Crystal & Space group & System & Theory & Remark & Result & experiment \\
\hline
lithium calcium manganese nitride Li$_3$CaMnN$_3$ & R$\bar{3}$, #148 & - & DFT-PBE & - & net spin moment 0.00 Bohr magnetons per atom & - \\
Sb$_2$AsPF & C2/m, #12 & - & PBE+D3(BJ) & - & shortest As–X distance (X in the first shell) 2.472 Å; first-shell As bond distance (max.) 2.718 Å & - \\
NaFeO2 & C2/m & +0.75% biaxial strain in the (001) plane & DFT-PBE & - & net spin moment 0.00 Bohr magnetons per atom & unstrained NaFeO2 (R-3m): saturation moment per atom 1.25 μB (in a saturating field, pulsed-field magnetization to 25 T) \\
Re & Fm$\bar{3}$m, #225 & - & DFT (LDA) & - & volume 14.3 Å^3/atom & Re (P63/mmc): volume 14.71 Å³/atom (diffraction) \\
FeCoSi4 & R-3m & -1.2% uniaxial strain along [1-100] & PET-OMat-S (machine-learned potential) & - & strain-induced change in total energy 0.916 meV per atom; uniaxial normal stress (compression negative) -2.052 GPa & - \\
CsRbAgBiCl6 & F-43m & - & DFT (LDA) & - & directional harmonic mean hole mass ⟨1/m$_h$*⟩⁻¹ 0.413 m0 & - \\
SbNbS$_4$ & Cm, #8 & - & DFT-PBEsol & - & density of states within about 0.2 eV of the Fermi energy 0.234 states/eV per atom & - \\
SnSi5C6 & P3m1 & +1.5% biaxial strain in the (10-10) plane, other dimensions held & PET-MAD-S 1.6 (machine-learned potential) & - & strain-induced change in total energy 7.871 meV per atom; ⟨σ$_∥$⟩ (tension positive) 7.233 GPa & - \\
TiSi$_2$O$_6$ & C2, #5 & -0.8% equibiaxial strain in (001) & PET-MAD-S 1.6+D3(BJ) (machine-learned potential) & - & volume 13.7 Å^3/atom & - \\
GaIn$_4$P$_3$Sb$_2$ & Cm, #8 & - & DFT-PBEsol & without LO-TO splitting & highest phonon wavenumber at q = 0 (without LO–TO splitting) 330 1/cm & - \\
Zn$_5$Cd$_5$S$_2$Te$_8$ & Cm, #8 & +2% equibiaxial strain in (100) & Stillinger-Weber (force field) & - & strain-induced change in total energy 6.889 meV per atom; ⟨σ$_∥$⟩ (tension positive) 1.867 GPa & - \\
antifluorite Mg2Sn & Fm-3m & - & DFT (LDA) & - & longitudinal sound velocity v$_l$ (polycrystalline) 4.893 km/s; shear sound speed (polycrystalline) 2.809 km/s; Θ$_D$ (elastic) 317.9 K & Debye temperature 340 K (from elastic constants, from measured elastic constants) \\
1T-CrTe$_2$ & - & - & rSCAN & doubtful: it includes the strain energy of another functional's geometry & formation energy -0.34 eV atom⁻¹ & - \\
SiGe & Cm, #8 & ε_[100] = -1.5%, uniaxial & DFT (LDA) & - & computed smallest valence-to-conduction band gap at the same k-point 0.301 eV & - \\
TiHf$_3$S$_3$Se$_5$ & P3m1, #156 & - & LAK & doubtful: it includes the strain energy of another functional's geometry & formation energy -1.51 eV atom⁻¹ & - \\
GaAlO3 & R3c & - & PBE+D3 & - & electron effective mass m* 0.32 m0 & - \\